Computed values

## tetragonal thallium monoselenide
r2SCAN+rVV10 shifted to the HSE06 gap results
long-wavelength index of refraction: 3.30
electronic contribution to the dielectric constant: 10.9
refractive index at a wavelength of 589 nm: 3.96
birefringence in the long-wavelength limit: 0.182
birefringence at 589 nm: 0.495
E_onset (direct absorption, α = 1/μm): 1.34 eV
expt.: electronic permittivity 12

## SnScCsI₆ (space group P312)
r2SCAN+rVV10 shifted to the HSE06 gap results
long-wavelength index of refraction: 2.08
electronic contribution to the dielectric constant: 4.33
refractive index at a wavelength of 589 nm: 2.24
birefringence in the long-wavelength limit: 0.117
birefringence at 589 nm: 0.212
Abbe value: 6.3

## C₂₂H₁₄N₈O₁₄ (space group P1̄)
r2SCAN+rVV10 shifted to the HSE06 gap results
long-wavelength index of refraction: 1.96
electronic contribution to the dielectric constant: 3.85
refractive index at a wavelength of 589 nm: 2.12
birefringence in the long-wavelength limit: 0.583
birefringence at 589 nm: 0.732
Abbe value: 5.9

## Ca₂Ba₂P₂O (space group I4/mmm)
r2SCAN+rVV10 shifted to the HSE06 gap results
long-wavelength index of refraction: 2.65
electronic contribution to the dielectric constant: 7.03
refractive index at a wavelength of 589 nm: 2.82
birefringence in the long-wavelength limit: 0.192
birefringence at 589 nm: 0.004
E_onset (direct absorption, α = 1/μm): 1.16 eV

## C8H16Cl3N4S2Sb (space group P-1)
r2SCAN+rVV10 shifted to the HSE06 gap results
long-wavelength index of refraction: 1.85
electronic contribution to the dielectric constant: 3.41
refractive index at a wavelength of 589 nm: 1.91
birefringence in the long-wavelength limit: 0.088
birefringence at 589 nm: 0.108
Abbe value: 17

## Fe₂₃O₂₅ (space group P1̄)
r2SCAN+U shifted to the HSE06 gap results
long-wavelength index of refraction: 2.34
electronic contribution to the dielectric constant: 5.48
refractive index at a wavelength of 589 nm: 2.36
birefringence in the long-wavelength limit: 0.152
birefringence at 589 nm: 0.368
E_onset (direct absorption, α = 1/μm): 1.63 eV
expt.: Fe0.92O (alloy, Fm-3m): electronic permittivity 10.8 (295 K, infrared reflectivity)

## AmO₂H₂Cl (space group P2₁/m)
r2SCAN shifted to the HSE06 gap results
long-wavelength index of refraction: 1.85
electronic contribution to the dielectric constant: 3.43
refractive index at a wavelength of 589 nm: 1.89
birefringence in the long-wavelength limit: 0.081
birefringence at 589 nm: 0.114
Abbe value: 24

## Tl2MgHfO6 (space group R3)
r2SCAN shifted to the HSE06 gap results
long-wavelength index of refraction: 2.23
electronic contribution to the dielectric constant: 4.95
refractive index at a wavelength of 589 nm: 2.36
birefringence in the long-wavelength limit: 0.149
birefringence at 589 nm: 0.175
E_onset (direct absorption, α = 1/μm): 2.69 eV

## La3NiInS7 (space group P63)
r2SCAN shifted to the HSE06 gap results
long-wavelength index of refraction: 2.45
electronic contribution to the dielectric constant: 6.00
refractive index at a wavelength of 589 nm: 2.58
birefringence in the long-wavelength limit: 0.027
birefringence at 589 nm: 0.053
Abbe value: 14

## Dion–Jacobson Ta₂NdRbO₇ (space group P4/mmm)
r2SCAN shifted to the HSE06 gap results
long-wavelength index of refraction: 1.94
electronic contribution to the dielectric constant: 3.76
refractive index at a wavelength of 589 nm: 1.97
birefringence in the long-wavelength limit: 0.047
birefringence at 589 nm: 0.045
Abbe value: 38

## NaRb₃Cs₄F₈ (space group R3̄m)
r2SCAN shifted to the HSE06 gap results
long-wavelength index of refraction: 1.48
electronic contribution to the dielectric constant: 2.20
refractive index at a wavelength of 589 nm: 1.49
birefringence in the long-wavelength limit: 0.004
birefringence at 589 nm: 0.004
Abbe value: 80

## TaTlO₃ (space group P3̄1c)
r2SCAN+rVV10 shifted to the HSE06 gap results
long-wavelength index of refraction: 2.19
electronic contribution to the dielectric constant: 4.79
refractive index at a wavelength of 589 nm: 2.28
birefringence in the long-wavelength limit: 0.051
birefringence at 589 nm: 0.056
Abbe value: 19

## Ca₃Te₂Se (space group P3̄m1)
r2SCAN+rVV10 shifted to the HSE06 gap results
long-wavelength index of refraction: 2.38
electronic contribution to the dielectric constant: 5.64
refractive index at a wavelength of 589 nm: 2.53
birefringence in the long-wavelength limit: 0.003
birefringence at 589 nm: 0.001
E_onset (direct absorption, α = 1/μm): 3.35 eV

## Cs₂GeCl₄ (space group I4/mmm)
r2SCAN+rVV10 shifted to the HSE06 gap results
long-wavelength index of refraction: 1.99
electronic contribution to the dielectric constant: 3.98
refractive index at a wavelength of 589 nm: 2.43
birefringence in the long-wavelength limit: 0.209
birefringence at 589 nm: 0.744
E_onset (direct absorption, α = 1/μm): 2.13 eV

## C8H6CrO3 (space group P21/c)
r2SCAN+rVV10 shifted to the HSE06 gap results
long-wavelength index of refraction: 1.86
electronic contribution to the dielectric constant: 3.48
refractive index at a wavelength of 589 nm: 1.91
birefringence in the long-wavelength limit: 0.058
birefringence at 589 nm: 0.069
Abbe value: 25

## BiTl₂P₂S₇ (space group C2/c)
r2SCAN+rVV10 shifted to the HSE06 gap results
long-wavelength index of refraction: 2.62
electronic contribution to the dielectric constant: 6.85
refractive index at a wavelength of 589 nm: 2.83
birefringence in the long-wavelength limit: 0.181
birefringence at 589 nm: 0.240
Abbe value: 8.9

## Co3(PO4)2·8H2O (space group C2/m)
r2SCAN+U+rVV10 shifted to the HSE06 gap results
long-wavelength index of refraction: 1.63
electronic contribution to the dielectric constant: 2.65
refractive index at a wavelength of 589 nm: 1.64
birefringence in the long-wavelength limit: 0.033
birefringence at 589 nm: 0.034
Abbe value: 66
expt.: refractive index 1.6 (at 589 nm, middle principal value)

## K2Ag2ZrS4 (space group C222)
r2SCAN+rVV10 shifted to the HSE06 gap results
long-wavelength index of refraction: 2.20
electronic contribution to the dielectric constant: 4.86
refractive index at a wavelength of 589 nm: 2.32
birefringence in the long-wavelength limit: 0.043
birefringence at 589 nm: 0.044
Abbe value: 13

## AgInHfTe3 (space group P21/m)
r2SCAN+rVV10 shifted to the HSE06 gap results
long-wavelength index of refraction: 3.84
electronic contribution to the dielectric constant: 14.8
refractive index at a wavelength of 589 nm: 4.78
birefringence in the long-wavelength limit: 0.505
birefringence at 589 nm: 1.240
E_onset (direct absorption, α = 1/μm): 0.65 eV

## RbSb (space group P2₁2₁2₁)
r2SCAN+rVV10 shifted to the HSE06 gap results
long-wavelength index of refraction: 2.74
electronic contribution to the dielectric constant: 7.52
refractive index at a wavelength of 589 nm: 3.19
birefringence in the long-wavelength limit: 0.494
birefringence at 589 nm: 0.525
E_onset (direct absorption, α = 1/μm): 1.15 eV

## Mg4NCl5 (space group C2/m)
r2SCAN+rVV10 shifted to the HSE06 gap results
long-wavelength index of refraction: 1.83
electronic contribution to the dielectric constant: 3.36
refractive index at a wavelength of 589 nm: 1.86
birefringence in the long-wavelength limit: 0.017
birefringence at 589 nm: 0.019
Abbe value: 40

## RbBi(SeO4)2 (space group R-3)
r2SCAN shifted to the HSE06 gap + SOC results
long-wavelength index of refraction: 1.83
electronic contribution to the dielectric constant: 3.36
refractive index at a wavelength of 589 nm: 1.88
birefringence in the long-wavelength limit: 0.025
birefringence at 589 nm: 0.028
Abbe value: 25

## LaTaON₂ (lanthanum tantalum oxynitride) (space group P1)
r2SCAN shifted to the HSE06 gap results
long-wavelength index of refraction: 2.79
electronic contribution to the dielectric constant: 7.78
refractive index at a wavelength of 589 nm: 3.05
birefringence in the long-wavelength limit: 0.114
birefringence at 589 nm: 0.168
E_onset (direct absorption, α = 1/μm): 2.58 eV

## Sc₂(TeO₃)₃ (scandium(III) tellurite) (space group P2₁/c)
r2SCAN shifted to the HSE06 gap results
long-wavelength index of refraction: 2.00
electronic contribution to the dielectric constant: 3.99
refractive index at a wavelength of 589 nm: 2.05
birefringence in the long-wavelength limit: 0.061
birefringence at 589 nm: 0.067
Abbe value: 28